With r²SCAN, we obtain for PoO$_{2}$ (space group Fm$\bar{3}$m) a volume of 14 A^3/atom. When it is measured, the volume is 14.93 Å³/atom (diffraction).